tetragonal CuFr5O2Po [P4/mmm, No. 123] was studied in DFT-PBEsol, where its volume equals 39 Å³ per atom.
Within DFT-r2SCAN, rhombohedral AsLiSe2 [R3m, No. 160] is found to have a volume of 21 Å³ per atom. Experiment gives AsLiSe2 (Cc) a volume of 21.74 Å³/atom (100 K, diffraction).
Within DFT-HSE06, full-Heusler Co2MnSb (at 3 GPa) is found to have a volume of 13 Å³ per atom.
Within DFT-r2SCAN, monoclinic AlAsGaSb [Cc, No. 9] is found to have a volume of 26 Å³ per atom.
orthorhombic Al2O5Zr [Cmcm, No. 63] (+0.5% biaxial strain in the (001) plane) was studied in OFR2, where its volume equals 11 Å³ per atom.
wurtzite cadmium selenide was studied in bond-order (force field), where its volume equals 28 Å³ per atom. Experiment gives it a volume of 28.05 Å³/atom (diffraction).
Within SCAN, monoclinic LiPS [P2_1/m, No. 11] is found to have a volume of 19 Å³ per atom.
Within DFT-PBEsol, chalcopyrite silver aluminum selenide (-1% uniaxial strain along [001]) is found to have a volume of 24 Å³ per atom. In the lab, unstrained AgAlSe2 (I-42d) shows a volume of 23.83 Å³/atom (diffraction).
cubic Ba2O6SSr [Fm-3m, No. 225] was studied in SCAN+rVV10, where its volume equals 14 Å³ per atom.
Within BEEF-vdW, monoclinic Ag3AuCa2Mg2Zn2 [C2, No. 5] is found to have a volume of 23 Å³ per atom.
monoclinic C2Mo3 [C2/m, No. 12] was studied in DFT-r2SCAN, where its volume equals 12 Å³ per atom.
Within DFT (LDA), HfSe [P-6m2] is found to have a volume of 18 Å³ per atom.
tetragonal ordered Ta1.75Nb0.25Pt [I4mm, No. 107] was studied in PET-OMat-S (machine-learned potential), where its volume equals 17 Å³ per atom.
Within PBEsol+D3(BJ), trigonal F6MgZn2 [P-31m, No. 162] (at 12 GPa) is found to have a volume of 10 Å³ per atom.
Within HSEsol, orthorhombic Si2Ta3Ti [Fmm2, No. 42] (+0.5% biaxial strain in the (001) plane) is found to have a volume of 16 Å³ per atom.
Within DFT (LDA), rhombohedral Cu3PbSn2 [R32, No. 155] is found to have a volume of 19 Å³ per atom.